According to PET-OMAD-S (machine-learned potential), tetragonal Ti3Pt2Ga (P4/mmm, No. 123) has a mean atomic volume of 15.0 Å^3/atom. According to HISS, cubic Pd7Cd (Fm-3m, No. 225) (+1.2% uniaxial strain along [110]) has a mean atomic volume of 15.4 Å^3/atom. According to LDA, NiCuZnAl (F-43m) has a mean atomic volume of 11.7 Å^3/atom. According to PBEsol, Ti8PbGe3 (Imm2) (at 2.5 GPa) has a mean atomic volume of 15.8 Å^3/atom. According to r2SCAN+rVV10, tetragonal Ti2ZnSn (P4/mmm, No. 123) has a mean atomic volume of 16.9 Å^3/atom. At the HSE06 level, tetragonal Pt2Si (I4/mmm, No. 139) shows a mean atomic volume of 15.3 Å^3/atom. When Pt2Si (I4/mmm) is measured, the volume is 15.49 Å³/atom (diffraction). At the r2SCAN level, Ti2TaBi (P4/mmm) shows a mean atomic volume of 18.8 Å^3/atom. At the vdW-DF3-opt1 level, 1T-TiSe2 (P-3m1, No. 164) shows a mean atomic volume of 21.0 Å^3/atom. In experiments on it, the volume is 21.60 Å³/atom (diffraction). At the rev-vdW-DF2 level, La2Pd2GeAs (P-6m2) (at 2 GPa) shows a mean atomic volume of 22.5 Å^3/atom. According to r2SCAN, tetragonal In3P2Sb (I-4m2, No. 119) (at 1 GPa) has a mean atomic volume of 28.2 Å^3/atom. At the r2SCAN level, orthorhombic Ag2HgSiTe4 (Pmn21, No. 31) shows a mean atomic volume of 31.6 Å^3/atom. At the HSEsol level, monoclinic Al2BiSbTe4 (P2/m, No. 10) (at 3 GPa) shows a mean atomic volume of 25.6 Å^3/atom. According to r2SCAN+D3(BJ)-ATM, monoclinic Ba2In2O5 (C2/m, No. 12) has a mean atomic volume of 17.0 Å^3/atom. Experiment gives Ba2In2O5 (Ima2) a volume of 16.97 Å³/atom (diffraction). According to vdW-DF3-opt2, trigonal Sn3S2Te4 (P3m1, No. 156) has a mean atomic volume of 27.8 Å^3/atom. According to HSE03, tetragonal Ba2As (I4/mmm, No. 139) has a mean atomic volume of 38.2 Å^3/atom. Experiment gives Ba2As (I4/mmm) a volume of 38.07 Å³/atom (diffraction). According to PBEsol, monoclinic Cu2MgSnS2Se2 (C2, No. 5) has a mean atomic volume of 21.8 Å^3/atom. According to PBEsol, Au6LiAg (Cmmm) (+1.5% uniaxial strain along [010]) has a mean atomic volume of 16.5 Å^3/atom. According to HSE06, rhombohedral MgSiF6 (R-3, No. 148) has a mean atomic volume of 11.8 Å^3/atom. At the rev-vdW-DF2 level, orthorhombic Bi2S2BrI (Pmm2, No. 25) shows a mean atomic volume of 33.9 Å^3/atom. At the PET-OMat-S (machine-learned potential) level, cubic W (Pm-3n, No. 223) shows a mean atomic volume of 16.4 Å^3/atom. Experiment gives it a volume of 16.42 Å³/atom (diffraction). According to r2SCAN, AuZn2Al6 (P-62m) has a mean atomic volume of 16.3 Å^3/atom. At the LDA level, orthorhombic Ga6NPSb4 (Pmm2, No. 25) shows a mean atomic volume of 23.2 Å^3/atom. According to rSCAN, rhombohedral CdSnAsSb (R3m, No. 160) (+1.5% uniaxial strain along [0001]) has a mean atomic volume of 32.0 Å^3/atom. According to TM, hexagonal Y2ScSi6 (P6/mmm, No. 191) has a mean atomic volume of 17.9 Å^3/atom. At the GFN1-xTB (tight binding) level, hexagonal ordered Sn0.5Ge0.5 (P-6m2, No. 187) (+0.75% uniaxial strain along [0001]) shows a mean atomic volume of 28.4 Å^3/atom. At the LDA level, trigonal SrMg2Sb2 (P-3m1, No. 164) shows a mean atomic volume of 28.8 Å^3/atom. In the lab, it shows a volume of 29.96 Å³/atom (diffraction). At the PBEsol level, trigonal Zn3S2Te (P3m1, No. 156) shows a mean atomic volume of 21.9 Å^3/atom. At the r2SCAN level, tetragonal NaBaTa2O6 (P4/mmm, No. 123) shows a mean atomic volume of 13.0 Å^3/atom. According to r2SCAN+SOC, tetragonal TaAl5 (P4/mmm, No. 123) has a mean atomic volume of 16.2 Å^3/atom. According to PBEsol, tetragonal Zr4NiCo (I422, No. 97) has a mean atomic volume of 17.6 Å^3/atom. According to BLYP, tetragonal Ta2CrIr (P4/mmm, No. 123) has a mean atomic volume of 16.2 Å^3/atom. At the LDA level, monoclinic SrGeS2 (Pm, No. 6) shows a mean atomic volume of 21.8 Å^3/atom.